Simulation summary

PBE+D3(BJ) run on Mg₂ZnO₃ (space group P3̄m1, no. 164), (0001) biaxial strain, ε = +2% finished: calculated bandgap = 3.0 eV
r²SCAN run on CoNi₂Si₆ (space group I4/mmm, no. 139), under uniaxial strain of -1% in the [100] direction finished: mean density of states in a window of roughly ±0.2 eV centred on EF = 0.140 states/eV per atom
PBE+D3(BJ) run on ordered SnS₁.₅Te₀.₅ (space group R3̄m, no. 166) (remark: doubtful: the gap is so narrow that the bands may be crossed or inverted) finished: calculated minimum direct energy gap = 0.048 eV
GGA-PBEsol run on Ti₃GeO₈ (space group Cm, no. 8), (100) biaxial strain, ε = +1.5% (remark: doubtful) finished: orientationally averaged effective hole mass (harmonic average) = 1.926 m_0
r²SCAN run on EuGe2-type CaSi₂ (space group P3̄m1, no. 164) finished: mean atomic volume = 21 Å³/atom; vs observed: volume = 22.25 Å³/atom (diffraction)
r2SCAN+D3(BJ) run on TiMoS4 (space group P-6m2), +3% biaxial strain in the (0001) plane finished: strain energy per atom = 24.14 meV/atom, average of the two in-plane principal stresses (tension taken as positive) = 6.869 GPa
GGA-PBE run on InGa2Sb3 (space group P63mc) finished: elastic stiffness coefficient c44 = 19.60 GPa, polycrystalline Poisson's ratio ν (Hill average) = 0.263, HV (empirical estimate) = 3.487 GPa, polycrystalline longitudinal sound velocity = 3.671 km s⁻¹, shear sound speed (polycrystalline) = 2.082 km s⁻¹, elastic Debye temperature θD = 216.7 K
GGA-PBE run on W₂MoTe₂SSe₃, two-dimensional crystal, isotropic in-plane strain of +0.75% (remark: doubtful) finished: E_vac − E_CBM = 3.7 eV
GGA-PBE run on Hf3Ta3C4 (space group P-3m1), at 5 GPa finished: calculated bandgap = 0.0 eV
vdW-DF-cx run on Pb2ZrGeO6 (space group Amm2), Amm2 order with 50% unlike pairs finished: conduction-band effective mass = 0.40 m_0
HSE06+D4 run on In₂Ga₂P₃As (space group Cm, no. 8) finished: calculated bandgap = 1.5 eV
r²SCAN run on AgV3Co2O8 (space group P-1) finished: largest on-site spin moment = 2.630 μ_B
LDA run on ordered Ge₁.₅Si₀.₅C (space group P3m1, no. 156) finished: mean density of states in a window of roughly ±0.2 eV centred on EF = 0.303 states/eV per atom
PBE+D3 run on rhombohedral Sb₂Se₃ finished: bulk modulus B0 = 33 GPa; vs observed: Sb2Se3 (Pnma): bulk modulus = 32.7 GPa (powder, pressure-volume equation of state)
MACE-MPA-0 (machine-learned potential) run on Ni3S2 (space group R32) finished: lowest q = 0 optical phonon frequency ν_opt (minus sign if imaginary) = 147.2 cm-1
PET-OMat-S+D3(BJ) (machine-learned potential) run on rutile-type ZrO2 (space group P42/mnm), -2.25% biaxial strain in the (001) plane finished: strain energy per atom = 13.79 meV/atom, average of the two in-plane principal stresses (tension taken as positive) = -7.832 GPa
PBE+D3 run on GaAl3O6 (space group R32), R32 order with 38% unlike pairs (remark: doubtful: it includes the strain energy of another functional's geometry) finished: relative energy vs. R3 ordering = 2.326 meV/atom
PET-MAD-S 1.6+D3(BJ) (machine-learned potential) run on CaSe₂ (space group I4/mmm, no. 139), under uniaxial strain of +3% in the [001] direction (remark: without LO-TO splitting) finished: ω_max(Γ) = 246 cm-1
LAK run on H12CrAs4Cl2I (space group C2/m) finished: largest on-site spin moment = 2.922 μ_B
GGA-PBEsol run on B2 PdMn (remark: not the ground state) finished: mean atomic volume = 14 Å³/atom; vs observed: volume = 15.63 Å³/atom (diffraction)
HSE06@PBE run on ordered Ga₀.₇₅Al₀.₂₅As (space group Pm, no. 6), (001) biaxial strain, ε = -2% finished: calculated minimum direct energy gap = 1.516 eV; vs observed: Ga0.75Al0.25As (alloy, F-43m): band gap = 1.81 eV (film, 300 K, direct, reflectivity)
r²SCAN run on TiOsP (space group P-62m) finished: E_f = -0.9 eV atom⁻¹
LAK run on cubic Laves phase YAl₂, under 1 GPa finished: calculated bandgap = 0.0 eV; vs observed: YAl2 (Fd-3m) at ambient pressure: band gap = 0 eV (a metal, no gap)
r²SCAN run on WC-type ZrTe (remark: doubtful: it includes the strain energy of another functional's geometry) finished: E_f = -1.1 eV atom⁻¹
SevenNet-0 (machine-learned potential) run on In₂GaAs₃ (space group P3m1, no. 156) finished: bulk modulus B0 = 46 GPa
optB88-vdW run on CdI2-type MgI₂, (0001) biaxial strain, ε = -1.6% finished: strain energy per atom = 3.221 meV/atom, average of the two in-plane principal stresses (tension taken as positive) = -0.971 GPa
LDA run on VTaO₄ (space group Cmmm, no. 65), under 15 GPa finished: magnetic moment per atom = 0.3 μB/atom
GGA-PBEsol run on AlPO4 (space group I-4) finished: mass density = 2.141 g/cm³, mean nearest-neighbor separation = 1.568 Å, unit cell dimension a = 5.050 Å, cell parameter along the c axis = 7.417 Å, mean distance between the aluminum site and the 4 closest atoms = 1.743 Å; vs observed: AlPO4 (berlinite, P3121): density = 2.62 g/cm³ (calculated from X-ray cell)
GGA-PBE run on CaNiAl₉ (space group P6₃/mmc, no. 194) finished: magnetic moment per atom = 0.0 μB/atom
GGA-PBEsol run on Sc₆InN₇ (space group R3̄m, no. 166) finished: E_f = -1.8 eV atom⁻¹
LDA run on WTeSe, two-dimensional crystal, isotropic in-plane strain of +1.5% finished: E_vac − E_CBM = 3.8 eV
GGA-PBEsol run on AlGe₂TaO₆ (space group Fm3̄m, no. 225) finished: mass density = 6.654 g/cm³, mean nearest-neighbor separation = 2.044 Å, unit cell dimension a = 7.654 Å, mean distance between the aluminum site and the 6 closest atoms = 1.866 Å